Simulation summary

YZrS2 (space group R-3m), at 6 GPa by PBE => volume per atom 18.5 Å3/atom
CuPb4Se4S4 (space group R3m), -1.2% biaxial strain in the (0001) plane by PET-MAD-S 1.6 (machine-learned potential) => volume per atom 26.2 Å3/atom
AlTaTiC (space group P6_3mc) by MACE-MPA-0 (machine-learned potential) => volume per atom 14.1 Å3/atom
ordered Hg0.5Zn0.5S (space group P2) by PBE => directionally averaged hole effective mass (harmonic mean) 0.734 m_e
CdTa2O6 (space group P42/mnm) by LDA => directionally averaged hole effective mass (harmonic mean) 1.976 m_e
Co3Sn3Si (space group Cm), +2% biaxial strain in the (001) plane by r2SCAN => unit cell dimension a 12.42 Å, lattice parameter b 3.874 Å, unit-cell edge length c 5.242 Å, mass per unit volume 7.904 g cm⁻³, average nearest-neighbor distance 2.418 Å, min. Co–1NN distance 2.267 Å
Nb3TaAsP3 (space group Pmm2) by RPBE => theoretical bandgap energy 0.00 eV
MnSe2 (space group Fd-3m) by PBE => mass per unit volume 5.451 g cm⁻³, average nearest-neighbor distance 2.480 Å, unit cell dimension a 10.12 Å, average distance from the Se site to its 3 nearest neighbors 2.480 Å
Al2GaYN4 (space group P3m1) by GW (G0W0 from PBE) => theoretical bandgap energy 2.88 eV
NbCrTe2O10 (space group P4) by LAK (remark: doubtful: it includes the strain energy of another functional's geometry) => formation enthalpy -1.62 eV/atom
NbSe2, 2D sheet by GFN1-xTB (tight binding) => density of states N(E) averaged over approximately EF ± 0.2 eV 1.601 states/eV per atom
C, 2D sheet, +1.5% biaxial strain in its plane by PBEsol => strain energy 14.78 meV/atom, mean normal membrane stress (tension positive) 5.894 N/m
Ti3SiO8 (space group P2/m), -1.2% biaxial strain in the (001) plane by PBEsol => maximum distance from Ti to its first-shell neighbors 2.012 Å, perpendicular strain ε⊥ along the (001) normal 1.378 %
BiSnCuAu (space group P3m1) by r2SCAN => formation enthalpy -0.01 eV/atom
HgPbTe2 (space group P3m1) by rVV10 (remark: doubtful: the gap is so narrow that the bands may be inverted) => directionally averaged hole effective mass (harmonic mean) 0.431 m_e
rock-salt YSb (space group Fm-3m) by TPSS => density of states N(E) averaged over approximately EF ± 0.2 eV 0.141 states/eV per atom
WSSe, 2D sheet, +3% biaxial strain in its plane by WC => strain energy 25.71 meV/atom, mean normal membrane stress (tension positive) 4.469 N/m
ordered PbSe0.5S0.5 (space group P4/mmm), +2.4% uniaxial strain along [001] by PBE => strain energy 5.269 meV/atom, uniaxial stress (tension positive) 2.377 GPa
Ga5BN4Sb2 (space group P3m1) by r2SCAN+rVV10 => density of states N(E) averaged over approximately EF ± 0.4 eV 0.116 states/eV per atom
Ni2GeSi (space group Pmn21) by PBEsol => volume per atom 12.5 Å3/atom
CuAu2ClBr2 (space group P3m1) by LDA (remark: doubtful: it includes the strain energy of another functional's geometry) => formation enthalpy -0.05 eV/atom
GeSi5 (space group I-4m2) by LAK => formation enthalpy 0.02 eV/atom
BaTe2 (space group I4/mcm), +1% biaxial strain in the (001) plane by PBEsol => average electron effective mass 0.34 m_e
perovskite SnCdO3, +2.25% uniaxial strain along [010] by HSE06@PBE => theoretical bandgap energy 2.41 eV [measured: unstrained SnCdO3 (Pnma): optical gap 3.0 eV (at an unstated temperature)]